Calculations on C20H28N6O6 in P-1 with DFT-HSE06 yield a calculated least direct gap of 4.16 eV and a calculated band gap with spin-orbit coupling of 4.11 eV.
With DFT-r2SCAN, we obtain for the Ni-Pt-Cu-Ga compound Ni<sub>2</sub>PtCu<sub>2</sub>Ga<sub>2</sub> in C2/m, No. 12 a nearest neighbours (Ni–Ga) of 2.44 Å, a nearest neighbours (Cu–Ga) of 2.49 Å and a nearest neighbours (Pt–Ga) of 2.65 Å.
Calculations on radium bismuth iron oxide (Ra<sub>2</sub>BiFeO<sub>6</sub>) in Fm-3m, No. 225 with DFT-HSE06 yield a calculated least direct gap of 0.89 eV and a calculated band gap with spin-orbit coupling of 0.92 eV.
Calculations on the Co-Rh-Pt compound CoRhPt<sub>2</sub> in P4mm, No. 99 with DFT-r2SCAN yield a mean Bader charge (Co) of 0.52 e, a mean Bader charge (Rh) of -0.07 e and a mean Bader charge (Pt) of -0.22 e.
With DFT-r2SCAN, we obtain for copper aluminum sulfide (Cu<sub>4</sub>AlS<sub>4</sub>) in I-42m, No. 121 a field gradient Vzz (Al) of 0.12 ×10²¹ V/m², a field gradient's asymmetry (Al) of 0.00, a quadrupole coupling size (Al) of 0.442 MHz, a highest NQR line (Al) of 0.132 MHz, a field gradient Vzz (S) of 4.22 ×10²¹ V/m² and a field gradient's asymmetry (S) of 0.04.
Calculations on LiAcIr2Ga2 in P-3m1 with DFT-r2SCAN yield an electrons per atom (filled shells, Ga 4s) of 1.2, a band centre from the Fermi level (filled shells, Ga 4s) of -6.89 eV, an electrons per atom (filled shells, Ga 4p) of 2.1 and a band centre from the Fermi level (filled shells, Ga 4p) of -3.38 eV.
Calculations on the Ac-Au-Al-Sn compound Ac<sub>2</sub>Au<sub>3</sub>Al<sub>4</sub>Sn in P-4m2, No. 115 with DFT-r2SCAN yield an absorption of a small sphere in water (400 to 700 nm) of 14 μm²/μm³ and an absorption of a small sphere in water (700 to 1350 nm) of 6.5 μm²/μm³.
With DFT-r2SCAN, we obtain for lithium silver plutonium fluoride (LiAgPuF<sub>6</sub>) in P-31c, No. 163 an energy above hull of 85 meV/atom, a cohesive energy of 4.50 eV/atom, a density of 5.87 g/cm³ and a formation energy with spin-orbit coupling of -3.071 eV/atom.
Calculations on TiNiSi-type MnCoSi with DFT-r2SCAN yield an interband ε2 (3 eV) of 13 and an interband ε2 (5 eV) of 8.7.
With DFT-r2SCAN, we obtain for TiNi9In2 in P4/mmm a net moment of 0.14 μB per atom.
Calculations on cesium sodium neptunium fluoride (CsNa<sub>2</sub>NpF<sub>6</sub>) in R3, No. 146 with DFT-r2SCAN yield a net moment of 0.40 μB per atom.
With DFT-r2SCAN, we obtain for zinc thioaluminate (ZnAl<sub>2</sub>S<sub>4</sub>) in I-42m, No. 121 a volume of 20.7 Å³ per atom. As measured, ZnAl2S4 (Fd-3m) has a volume of 17.88 Å³/atom (diffraction).
Calculations on potassium strontium bismuth oxide (KSr<sub>3</sub>BiO<sub>6</sub>) in R-3c, No. 167 with r²SCAN with spin–orbit coupling yield a valence spin splitting of 0.00 meV, a valence spin splitting coefficient α of 0.00 eV Å, a conduction spin splitting of 0.00 meV and a conduction spin splitting coefficient α of 0.00 eV Å.
Calculations on sodium strontium gadolinium fluoride (Na<sub>2</sub>SrGdF<sub>8</sub>) in I-4m2, No. 119 with DFT-r2SCAN yield a states at the Fermi level of 0.63 per eV per atom.
Calculations on Cu<sub>2</sub>HgGeTe<sub>3</sub>S in Cm, No. 8 with r²SCAN+rVV10 yield a reflectance (450 nm) of 33 %, a reflectance (550 nm) of 32 %, a reflectance (633 nm) of 33 % and a reflectance (650 nm) of 34 %.
Calculations on AgC2N2H4S in P-1 with r²SCAN+rVV10 yield an energy of formation of -0.06 eV per atom.